Crystal & Symmetry & System & Functional & Remark & Result & measured \\
\hline
BiO$_{2}$ (bismuth tetroxide) & C2/c, #15 & (001) biaxial strain, ε$_{∥}$ = +3%, ε$_{⊥}$ = 0 & HSE & - & calculated E$_{g}$ (direct) 2.079 eV & unstrained BiO2 (monoclinic, C2/c): optical gap = 2.0 eV (powder, UV-Vis diffuse reflectance) \\
Al$_{3}$Te$_{2}$ & R$\bar{3}$m, #166 & - & BEEF-vdW & - & atomic volume 24.8 Å³ per atom & - \\
Ba2AuNiSb2 & P-6m2 & - & HSE & - & bulk modulus 52 GPa & - \\
c-trihafnium tetranitride & - & - & rMS-RPBEl & - & atomic volume 10.7 Å³ per atom & volume = 10.75 Å³/atom (diffraction) \\
In$_{3}$AlGaPAs$_{4}$ & C2, #5 & biaxial ε$_{∥}$ = -3%, (100) plane & r²SCAN & - & calculated E$_{g}$ (direct) 0.845 eV & - \\
Na$_{3}$VTe$_{4}$ & P$\bar{4}$3m, #215 & - & PET-OMAD-S (machine-learned potential) & - & shear modulus (VRH average) 1.42 GPa; E$_{Hill}$ 3.96 GPa; elastic tensor component C$_{11}$ 13.50 GPa; elastic tensor component C$_{12}$ 2.89 GPa; elastic tensor component C$_{44}$ 0.32 GPa; isotropic Poisson ratio (VRH) 0.397 & - \\
Ti2Pt2Se5Te3 & P3m1 & - & rev-vdW-DF2 & - & electronic density of states near the Fermi level (within about 0.4 eV) 0.538 states/eV per atom & - \\
MnFeCoNi$_{5}$ & Amm2, #38 & - & r²SCAN+rVV10 & - & enthalpy of formation -0.15 eV per atom & - \\
Sc$_{5}$In$_{4}$Ge & P4/mmm, #123 & - & r²SCAN & - & electronic density of states near the Fermi level (within about 0.2 eV) 0.951 states/eV per atom & - \\
C$_{6}$H$_{18}$BGaO & P2$_{1}$/c, #14 & external pressure of 1 GPa & TM & - & hole eff. mass (directional harmonic avg.) 3.913 m₀ & - \\
YNiMn & Pmma, #51 & - & MACE-MPA-0 (machine-learned potential) & doubtful: it relaxed to a cell whose proportions differ from the given one's by over 8% & shear modulus (VRH average) 35.15 GPa; E$_{Hill}$ 92.57 GPa; isotropic Poisson ratio (VRH) 0.317; polycrystalline longitudinal elastic wave velocity v$_{l}$ 4.567 km/s; polycrystalline shear wave velocity 2.365 km/s; Debye temperature Θ$_{D}$ from the average sound velocity 301.6 K & - \\
Zr$_{3}$Ni$_{4}$Ge$_{4}$ & Immm, #71 & +3% shear deformation between [100] and [010] & r²SCAN & - & electronic density of states near the Fermi level (within about 0.4 eV) 0.405 states/eV per atom; E$_{strain}$ 4.845 meV/atom; τ$_{shear}$ 3.463 GPa & - \\
CuGaTi$_{2}$S$_{6}$ & R3, #146 & - & vdW-DF-cx & doubtful: the gap is so narrow that the bands may be inverted & electron effective mass 0.61 m₀ & - \\
Rh$_{4}$Co$_{5}$Ni & P$\bar{6}$m2, #187 & - & GGA-PBEsol & - & atomic volume 11.9 Å³ per atom & - \\
HgIn$_{2}$O$_{4}$ & Fd$\bar{3}$m, #227 & - & r²SCAN+D3(BJ) & - & calculated bandgap 0.68 eV & - \\
MgPb$_{4}$SSe$_{4}$ & I4/m, #87 & - & HLE17 & - & electron effective mass 0.27 m₀ & - \\